DFT results

crystal	symmetry	system	measured	method	result
Ba2CdSeO6	Fm-3m	(311) surface plane	-	r2SCAN meta-GGA	surface energy 0.83 J/m2
Ni3Au2Al4	I4/mmm	(001) surface plane, slab: large	-	r2SCAN meta-GGA	adsorption energy of F by r2SCAN 0.62 eV
CuNi2S3	R3m	-	-	r2SCAN meta-GGA	net moment 0.00 μB/atom
Mg3Pt4Au2Ga2Bi	I4/mmm	-	-	r2SCAN meta-GGA	density 12.89 g/cm³; energy above competing phases 62 meV/atom; cohesive energy 4.16 eV/atom; states at Fermi level 0.27 per eV per atom
GaCl2F	P6_3/m	-	-	HSE06 hybrid DFT	calculated band gap 5.37 eV
Nb4Al2C3	P6_3/mmc	(0001) surface plane	-	the study of adsorption in HSE06+D4 (starting from r2SCAN's structures)	adsorption energy of H by HSE06+D4 -0.61 eV
sodium bismuth disulfide (NaBiS2)	R-3m	-	NaBiS2 (alloy, Fm-3m): band gap 1.4 eV (nanostructure, optical absorption)	G0W0 with spin-orbit coupling	calculated band gap 1.72 eV
beryllium monoxide (BeO)	P6_3mc	-	BeO (P42/mnm): volume 6.97 Å³/atom (diffraction)	r2SCAN meta-GGA	volume 6.9 Å³/atom
Hg30Be8SnTcSe40	P1	(010) surface plane	-	r2SCAN+rVV10	surface energy 0.45 J/m2
Zn2GeSiP4	I-4	-	-	HSE06 hybrid DFT	calculated band gap 1.87 eV
Ca2TiO4	Pbam	-	-	HSE06 hybrid DFT	calculated band gap 4.41 eV
MnGaO3	Ibca	-	-	r2SCAN meta-GGA	volume 10.2 Å³/atom
Y16Si11Te	P-4	-	-	r2SCAN meta-GGA	shear modulus 43 GPa; Young's modulus 108 GPa
LaCu16Zn8Ge7S31Cl	Cm	-	-	B3LYP	calculated band gap 1.66 eV
Ti2NbAu2B4	P-3	-	-	r2SCAN meta-GGA	energy of formation -0.76 eV/atom
BiCu2O4	I4_1/a	-	-	r2SCAN+U+rVV10	bulk modulus 160 GPa
Ca3PbCdS5	Cm	-	-	HSE06 hybrid DFT	calculated least direct gap 2.87 eV
Ca4Ga7AlO16	Pm	-	-	r2SCAN meta-GGA	energy above competing phases 14 meV/atom
Al9O12(AsO4)	P2_1	-	-	r2SCAN meta-GGA	net moment 0.00 μB/atom
CsRb2SeF	Pna2_1	(111) surface plane	-	r2SCAN meta-GGA	surface energy 0.28 J/m2
Na2ZnSe2	Ibam	(211) surface plane	-	r2SCAN+rVV10	surface energy 0.45 J/m2
MgPt4Ga	I4/mmm	(001) surface plane, slab: large	-	r2SCAN meta-GGA	adsorption energy of CO by r2SCAN -0.35 eV
NbAl	Cmmm	(010) surface plane	-	r2SCAN meta-GGA	work function 4.04 eV
Gd8O11(O2)	P2/m	-	-	r2SCAN+rVV10	energy of formation -3.55 eV/atom